Lattice constant a: calculated and measured

YbRhIn5 (P4/mmm): calculated: r²SCAN 4.617 Å | measured: 4.595 Å (diffraction); 4.604 Å (single crystal, single-crystal X-ray diffraction)
RhSn4 (P3121): calculated: r²SCAN 6.835 Å | measured: 6.774 Å (single crystal, single-crystal X-ray diffraction); 6.784 Å (single crystal, 300 K, X-ray diffraction)
bcc Zr: calculated: GGA-PBE 3.574 Å; GGA-PBEsol 3.519 Å; r²SCAN 3.581 Å | measured: 3.609 Å (β, cI2); 3.62 Å (β (bcc), high-temperature phase); 3.61 Å (β, bcc, high-temperature phase); 3.616 Å (β, bcc, high-temperature phase, stable above 1135 K)
CaAl2Si2 (P-3m1): calculated: r²SCAN 4.137 Å; GGA-PBE 4.158 Å; GGA-PBEsol 4.131 Å | measured: 4.137 Å (trigonal CaAl2Si2-type, 298 K, single crystal X-ray diffraction); 4.13 Å (diffraction)